Task: estimate the LDA result for SnWO5 (Amm2).
Answer: volume 13.8 Å³ per atom

Q: What does PBE give for K6TaNbO16 (C2)?
A: The volume is 16.0 Å³ per atom.

Q: What does PBE give for wurtzite CuI?
A: The volume is 28.1 Å³ per atom.
When it is measured, the volume is 28.51 Å³/atom (diffraction).

Q: What does rev-vdW-DF2 give for ordered GeS0.25Se0.75 (Pm) (P = 8 GPa)?
A: The volume is 19.5 Å³ per atom.

Task: estimate the PBE result for La2LuAlO6 (R3).
Answer: volume 14.2 Å³ per atom

Q: What does rev-vdW-DF2 give for GeGa2Te4 (R-3m)?
A: The volume is 27.0 Å³ per atom.

Q: What does PBEsol give for In3AsSb2 (Imm2) (+1.5% uniaxial strain parallel to [100])?
A: The volume is 32.6 Å³ per atom.

Task: estimate the PBE+D3(BJ) result for MgZnO2 (P3m1) (-1% uniaxial strain along [0001]).
Answer: volume 11.9 Å³ per atom

Task: estimate the PBE result for TaWC2 (P4/mmm).
Answer: volume 10.7 Å³ per atom

Task: estimate the LDA result for HInO2 (Pmn2_1).
Answer: volume 9.6 Å³ per atom
In the lab, it shows a volume of 9.80 Å³/atom (diffraction).

Task: estimate the PBEsol result for RuNiSi4 (R-3m).
Answer: volume 13.9 Å³ per atom

Task: estimate the LDA result for MgGeO2 (Amm2) (P = 15 GPa).
Answer: volume 10.1 Å³ per atom